Computed values

Within HSE06 hybrid DFT, tetragonal Cd8SeTe7 (P-4m2) is found to have a calculated minimum direct band gap of 1.449 eV.

trigonal BaZrN2O8 (P-3m1) was studied in HSE06 hybrid DFT, where its calculated minimum direct band gap equals 4.771 eV.

zinc-blende AlP (F-43m) was studied in HSE06 hybrid DFT, where its calculated minimum direct band gap equals 4.258 eV. As measured, it has a smallest direct gap of 3.63 eV (zincblende, 4 K, optical).

Within DD-r²SCANH, Pb2CaS3 (P-3m1) is found to have a calculated minimum direct band gap of 1.976 eV.

Within GGA-PBEsol, monoclinic InGaAl2N4 (C2/m) is found to have a calculated minimum direct band gap of 2.110 eV.

Within HSE06 hybrid DFT, wurtzite GaP (P6_3mc) ((10-10) in-plane biaxial strain of +3.6%, no out-of-plane cell relaxation) is found to have a calculated minimum direct band gap of 1.989 eV. In the lab, GaP (P63mc) shows a band gap of 2.19 eV (nanostructure, film, 10 K, photoluminescence excitation).

Within HISS+SOC, trigonal MgCu2Se2 (P-3m1) is found to have a calculated minimum direct band gap of 2.055 eV and a harmonic mean of the directional hole effective masses of 0.706 m_0.

In2GaAlN4 (P3m1) (on the lattice of Sc2GaAlN4) was studied in LAK, where its calculated minimum direct band gap equals 1.369 eV.

Within PBEsol+SOC, hexagonal NaIrTe2 (P6_3/mmc) (+1.5% equibiaxial strain in (0001)) is found to have a calculated minimum direct band gap of 0.363 eV.

Within rev-vdW-DF2, orthorhombic SnCl3Br (Pmn2_1) is found to have a calculated minimum direct band gap of 2.865 eV.

Within DD-PBE0+SOC, NaInO2 (P63/mmc) is found to have a calculated minimum direct band gap of 4.496 eV. In experiments on NaInO2 (R-3m), the optical gap is 3.85 eV (from a Tauc plot, at an unstated temperature, by diffuse reflectance, on a powder).

Within BEEF-vdW, tetragonal K2BaS2 (I4/mmm) is found to have a calculated minimum direct band gap of 2.368 eV.

trigonal CsCdSbCl6 (P312) was studied in DD-RSH-CAM, where its calculated minimum direct band gap equals 5.922 eV.

hexagonal SnCdSeTe (P6_3mc) was studied in evGW0@r²SCAN, where its calculated minimum direct band gap equals 1.012 eV.

Within HSE06 hybrid DFT, orthorhombic ZnP2 (Pna2_1) is found to have a calculated minimum direct band gap of 2.562 eV. Measurements on ZnP2 (P43212) find a smallest direct gap of 2.46 eV (at an unstated temperature).

monoclinic Cd2Zn2Se3Te (Pm) (+6.75% shear, axes [001] and [010]) was studied in r2SCAN meta-GGA, where its calculated minimum direct band gap equals 1.130 eV.